Simulation summary

Q: What does PW91 give for ordered In₀.₅Ga₀.₅N (010) (Cm) (5.0 Å thick film)?
A: The computed min. direct gap is 0.678 eV.
In the lab, In0.5Ga0.5N (alloy, wurtzite, P63mc) shows a band gap of 1.75 eV (film, 295 K, optical absorption).

Task: estimate the DFT-r2SCAN result for a thin (111)-oriented layer of Ag₂O (slab thickness of about 11 Å).
Answer: computed min. direct gap 0.608 eV

Task: estimate the DFT-PBEsol result for the (001) surface of Ba2SnO4 (I4/mmm) (20.2 Å film).
Answer: computed min. direct gap 2.372 eV

Q: What does rSCAN give for GeC (P63/mmc)?
A: The computed min. direct gap is 0.710 eV.

Task: estimate the DFT-HSE06 result for HfTiGe₂Te₈ (Cm).
Answer: computed min. direct gap 0.777 eV

Q: What does DFT-PBE give for Li₃PS₄ (100) (I4̄2m) (8.4 Å thick film)?
A: The computed min. direct gap is 1.906 eV.

Q: What does PBE0@PBE give for an ultrathin sheet of 2H-SnS₂ (2 monolayers)?
A: The computed min. direct gap is 3.112 eV.
In experiments on bulk SnS2 (CdI2 type (C6), P-3m1), the smallest direct gap is 2.88 eV (direct transition, optical absorption).

Task: estimate the DFT-HSE06 result for a thin (010)-oriented layer of Cd₂SnO₄ (approximately 10 Å thick, with Mg on the outermost Cd sites).
Answer: computed min. direct gap 2.834 eV

Task: estimate the DFT-r2SCAN result for the (001) surface of rock-salt CaSe (Fm-3m) (11.8 Å film).
Answer: computed min. direct gap 2.596 eV
When bulk CaSe (Fm-3m) is measured, the smallest direct gap is 4.9 eV.

Task: estimate the HSE06@PBE result for 2H-GaSb.
Answer: computed min. direct gap 0.684 eV
In experiments on GaSb (P63mc), the band gap is 0.84 eV (nanostructure, monochromated valence EELS onset).

Task: estimate the optB88-vdW result for ordered AlAs₀.₅Sb₀.₅ (R3m).
Answer: computed min. direct gap 0.528 eV

Q: What does DFT-HSE06 give for a sheet of MgGeBr6 (R3) (1 layer)?
A: The computed min. direct gap is 2.668 eV.

Q: What does r2SCAN+D3(BJ) give for ordered Sn₀.₅Ge₀.₂₅Si₀.₂₅ (R3m)?
A: The computed min. direct gap is 0.236 eV.

Task: estimate the RPBE result for chalcopyrite BeSiN₂ (110) (10.1 Å thick film).
Answer: computed min. direct gap 2.647 eV

Q: What does HSE06@PBE give for a sheet of ZrSSe (P3m1) (2 layers)?
A: The computed min. direct gap is 2.324 eV.

Task: estimate the LAK result for the (001) surface of perovskite MgGeO3 (Pnma) (5.0 Å film).
Answer: computed min. direct gap 3.039 eV
In the lab, bulk MgGeO3 (Pbca) shows an optical gap of 5.68 eV (polycrystal, 295 K, diffuse reflectance).